{"compound": "CrTc2O2F7", "space_group": "C2", "method": "r2SCAN+U", "volume per atom [Å^3/atom]": 12.5}
{"compound": "Co2IrO4", "space_group": "Pbca", "method": "r2SCAN+U", "heat of formation [eV atom⁻¹]": -1.05}
{"compound": "YMn2Co3", "space_group": "P6/mmm", "method": "DFT-r2SCAN", "maximum local magnetic moment [Bohr magnetons]": 3.35, "net magnetization [T]": 1.44, "unsigned degree of spin polarisation at E_F [%]": 52, "energy by which FM order is favored over the best competing order [meV per magnetic atom]": 96}
{"compound": "CuHgF7", "space_group": "C2/c", "method": "DFT-r2SCAN", "calculated energy band gap [eV]": 0.70}
{"compound": "NiCoTe3", "space_group": "C2/m", "method": "r2SCAN+rVV10", "crystal density [g/cm^3]": 7.59, "E_compound − E_competing phases [meV atom⁻¹]": 8, "cohesion energy [eV atom⁻¹]": 3.69, "total DOS at the Fermi energy [per eV per atom]": 0.39}
{"compound": "W5O2N6", "space_group": "P63/mmc", "method": "DFT-HSE06", "heat of formation [eV atom⁻¹]": -0.77}
{"compound": "GaV2O5", "space_group": "C2/c", "method": "r2SCAN+U", "crystal density [g/cm^3]": 4.40}
{"compound": "NaInSnSb", "space_group": "R-3m", "method": "r2SCAN+rVV10", "crystal density [g/cm^3]": 4.93, "E_compound − E_competing phases [meV atom⁻¹]": 34, "cohesion energy [eV atom⁻¹]": 2.76, "total DOS at the Fermi energy [per eV per atom]": 0.01}
{"compound": "TiVO3", "space_group": "R3c", "method": "DFT-HSE06", "maximum local magnetic moment [Bohr magnetons]": 2.00, "net magnetization [T]": 0.00, "energy by which FM order is favored over the best competing order [meV per magnetic atom]": -64}
{"compound": "C16TeS2", "space_group": "P1", "system": "non-spin-polarized", "method": "r2SCAN+rVV10", "crystal density [g/cm^3]": 2.62, "cohesion energy [eV atom⁻¹]": 6.92}
{"compound": "YNbCo", "space_group": "P4/nmm", "method": "PET-MAD, harmonic, on a structure that the potential relaxed and DFT didn't", "MLIP-predicted lowest ω_opt(Γ) (< 0 if imaginary) [cm-1]": 95, "highest zone-centre mode wavenumber from an ML force field neglecting LO/TO splitting [cm-1]": 246, "lowest cell-doubling zone-boundary phonon frequency (MLIP, imaginary modes shown as negative) [cm-1]": -33, "MLIP minimum phonon frequency ω_min (negative if imaginary, otherwise 0) [cm-1]": -33, "maximum phonon frequency (machine-learning potential) [cm-1]": 260}
{"compound": "FeVO3", "space_group": "R-3", "method": "r2SCAN+U", "volume per atom [Å^3/atom]": 10.1}
{"compound": "MnCuZnP2", "space_group": "Immm", "method": "r2SCAN+rVV10", "maximum local magnetic moment [Bohr magnetons]": 1.64, "net magnetization [T]": 0.00, "unsigned degree of spin polarisation at E_F [%]": 0.00, "energy by which FM order is favored over the best competing order [meV per magnetic atom]": -74}
{"compound": "YbSc2S4(203) surface", "space_group": "Pnma", "method": "DFT-r2SCAN", "work function [eV]": 4.53}
{"compound": "Cr2Se2IBr", "space_group": "P3m1", "method": "r2SCAN+rVV10 fit to orders, Monte Carlo", "critical temperature of a spin model fitted to magnetic configurations [K]": 333}
{"compound": "VCrGaN", "space_group": "Pmma", "method": "DFT-r2SCAN", "crystal density [g/cm^3]": 6.59, "E_compound − E_competing phases [meV atom⁻¹]": 65, "cohesion energy [eV atom⁻¹]": 4.62, "total DOS at the Fermi energy [per eV per atom]": 0.44}
{"compound": "Cu5NbO4", "space_group": "Immm", "method": "DFT-r2SCAN", "net magnetization [μB per atom]": 0.00}
{"compound": "Ag2Zn3SiAs4", "space_group": "Pmma", "method": "r2SCAN+rVV10", "E_compound − E_competing phases [meV atom⁻¹]": 52, "total DOS at the Fermi energy [per eV per atom]": 0.12}
{"compound": "tetragonal palladium(II) fluoride", "method": "DFT-r2SCAN", "heat of formation [eV atom⁻¹]": -1.41, "lab value": "formation enthalpy = -495 kJ/mol (at 298 K, by solution calorimetry)"}
{"compound": "SrV2H7", "space_group": "C2/c", "method": "DFT-r2SCAN", "calculated direct gap E_g^dir [eV]": 1.07}
{"compound": "BaMn2N2", "space_group": "Pnma", "method": "DFT-r2SCAN", "volume per atom [Å^3/atom]": 15.3}
{"compound": "trigonal GST", "method": "rev-vdW-DF2", "heat of formation [eV atom⁻¹]": -0.09, "lab value": "formation enthalpy = -96.16 kJ/mol (layered tetradymite-like, 298 K, silver-saturated, extrapolated from 455-505 K, EMF of galvanic cells)"}
{"compound": "scandium aluminate (ScAlO3)", "space_group": "Cmcm", "system": "(011) slab", "method": "DFT-r2SCAN", "γ_surf [J/m2]": 1.27}
{"compound": "CoIr", "space_group": "Pnma", "method": "DFT-r2SCAN", "crystal density [g/cm^3]": 16.50, "E_compound − E_competing phases [meV atom⁻¹]": 49, "cohesion energy [eV atom⁻¹]": 5.88, "total DOS at the Fermi energy [per eV per atom]": 1.09}
{"compound": "Cr3W2O15", "space_group": "I-4", "system": "start: HSE06", "method": "GW (G₀W₀@HSE06)", "calculated energy band gap [eV]": 4.54}
{"compound": "Pd2Se", "space_group": "Pnma", "system": "(100) surface", "method": "DFT-r2SCAN", "γ_surf [J/m2]": 0.55}
{"compound": "TiMnP", "space_group": "P-62m", "method": "DFT-r2SCAN", "volume per atom [Å^3/atom]": 12.8}
{"compound": "ZnGa2S4", "space_group": "Imma", "method": "DFT-HSE06", "calculated energy band gap [eV]": 1.43}
{"compound": "Li3Ba2SrBi3", "space_group": "P63/mcm", "method": "r2SCAN+rVV10", "elastic shear modulus [GPa]": 25.1, "Young's modulus [GPa]": 59}
{"compound": "Ba8Se5S2", "space_group": "I4/mmm", "method": "SCAN", "net magnetization [μB per atom]": 0.00}
{"compound": "W3Al8", "space_group": "C2/m", "method": "DFT-r2SCAN", "volume per atom [Å^3/atom]": 14.9}
{"compound": "gallium (Ga)", "space_group": "Immm", "method": "DFT-r2SCAN", "calculated energy band gap [eV]": 0.00, "lab value": "Ga (phase not stated): band gap = 0 eV (a metal, no gap)"}